EuY₂Se₄ (space group I4̄2d), Cd at the Y position (Cd_Y), 1 of 8 replaced by PBE => net magnetic moment of the simulation cell (spin only) 27 Bohr magnetons, maximum site-projected spin moment 6.653 Bohr magnetons
MgCd₃Zn₄O₈ (space group P3m1), neutral interstitial Zn (Znᵢ), 32-atom host supercell, chemical potentials taken from the elemental phases by SevenNet-l3i5 (machine-learned potential) => E_f 1.77 eV
LaY₃O₆ (010) surface (space group Cm), 7.3 Å slab by PBEsol => electron affinity 1.35 eV
NbWMo (space group Fmm2) by PBE => density of electronic states g(E) within roughly 0.2 eV on either side of the Fermi level 0.480 states/eV per atom, mean Fermi speed 8.095 10⁵ m/s
In₂Ga₃N₂As₃ (100) surface (space group Imm2), 7.8 Å slab by rSCAN => electron work function 4.80 eV
Cu2ScAlO4 (space group P2/m) by PBEsol => unit-cell edge length a 5.280 Å, unit-cell edge length b 3.026 Å, cell length c 5.928 Å, ∠(a, c) of the conventional cell 107.5 °
LaIrSi3 (space group I4mm) by r2SCAN => unit-cell edge length a 4.287 Å, cell length c 9.875 Å [experiment: a = 4.278, c = 9.831 Å (BaNiSn3 type, powder x-ray diffraction)]
SnP (100) surface (space group I4mm), 11.5 Å slab by PBE (remark: doubtful: it includes the strain energy of another functional's geometry) => E_surf 0.51 J/m²
YCI, Sc at the Y position (Sc_Y) in a sheet, 1 of 8 replaced by PBE (remark: doubtful) => electron work function 4.42 eV
zinc-blende GaP (110) surface (space group F4̄3m), 7.7 Å slab by rSCAN => electron affinity 4.16 eV [experiment: electron affinity 3.74 eV ((110) face, photoemission ionisation energy less the band gap)]
2H-AlP (112̄0) surface, 9.7 Å slab by LDA => E_vac − E_VBM 5.96 eV
delta-GaSe, two-dimensional structure, 3 layers thick by HSE06 => E_vac − E_VBM 5.74 eV [experiment: GaSe (phase not stated): ionisation energy 5.4 eV]
La12AlGaAs2 (space group I4/mmm) by PBE => atomic volume 29.7 Å³ per atom
KSbS₂ (001) surface (space group C2/c), 14.8 Å slab by HSE06@PBE => calculated electronic band gap 2.12 eV [experiment: bulk KSbS2 (C2/c): band gap 1.67 eV (polycrystal, 300 K, database entry flagged as not calculated)]
NaC (110) surface (space group I4₁/acd), 7.1 Å slab by PBEsol => E_surf 0.47 J/m²
SrNi₂As₂ (space group I4/mmm), neutral As vacancy (V_As), 25-atom host supercell, chemical potentials taken from the elemental phases by PBE => E_f 1.78 eV